Simulation summary

Experiment gives ScNiSn (Pnma) a volume of 18.03 Å³/atom (diffraction). At the r2SCAN level, ScNiSn in Pnma shows a V/N of 18.0 Å3/atom.
At the PET-OMAD-S (machine-learned potential) level, the Na_{Rb} defect in In2TlRbCl4 in P2/m (1/4 substitution) shows a ΔE_sub of 0.29 eV.
At the HSE06 level, the (110) facet of InIr4Y5 in P4/mmm (9.4 Å slab) (remark: doubtful: it includes the strain energy of another functional's geometry) shows a surface energy of 1.33 J/m2.
At the PBEsol+DMFT level, the Nb_{Al} defect in Heusler AlCo2Ti in Fm-3m (25% Nb doping) shows a largest local d moment surviving at long times in the paramagnet of 0.421 μB and a largest instantaneous d-electron local moment of 1.736 μB.
According to HSE06, the (111) facet of cesium hexachlorocerate(IV) in Fm-3m (18.3 Å slab) has a VBM depth below vacuum of 7.95 eV.
According to LDA, the (110) facet of Sn2PbSSe2 in I4/mmm (11.8 Å slab) has an electron affinity (EA) of 3.78 eV.
At the r2SCAN level, weberite-type CrNiNa2F7 (remark: not the ground state) shows a highest spin moment of any atom of 2.567 μB.
At the r2SCAN+SOC level, the neutral V_{Ti} defect (site 1 of 2) in Ti2NbTa3C6 in P3m1 (48-atom simulation cell) shows a DOS near E_F (about ±0.4 eV) of 0.272 states/eV per atom.
According to r2SCAN, Ga8Cu3Pd2 in Cmmm has an enthalpy of formation of -0.23 eV atom⁻¹.
At the MACE-MPA-0 (machine-learned potential) level, the Bi_{Sn} defect (site 2 of 4) in Sn4GeSi7 in P1 (1/12 substitution) shows a ΔE_sub of 0.42 eV.
According to LDA, the (11-20) facet of BiInSc4N2 in P-6m2 (4.9 Å slab) has a DOS near E_F (about ±0.2 eV) of 0.921 states/eV per atom.
At the PBEsol+SOC level, the Lu_{Y} defect in Ga9ScY2 in P4/mmm (1/4 substitution) shows a DOS near E_F (about ±0.4 eV) of 0.369 states/eV per atom.
According to HSE06, the (11-20) surface of YScCTe in P63mc (9.2 Å film) (remark: doubtful: this k-mesh is coarse for a metal) has an electron affinity (EA) of 3.75 eV.
According to PET-OMAD-S (machine-learned potential), Al3CuPt in P3m1 has a softest optical mode frequency at q = 0 (negative if unstable) of 108.7 cm-1.
According to r2SCAN, LaAg2SnGe in I4mm has a length of lattice vector a of 4.463 Å and a lattice constant c of 11.44 Å.
According to vdW-DF-cx, the neutral V_{Ag} defect in Ga8InAg6 in R-3 (30-atom supercell, referenced to the pure elements) (remark: doubtful: it includes the strain energy of another functional's geometry) has a formation energy E_f of 0.51 eV.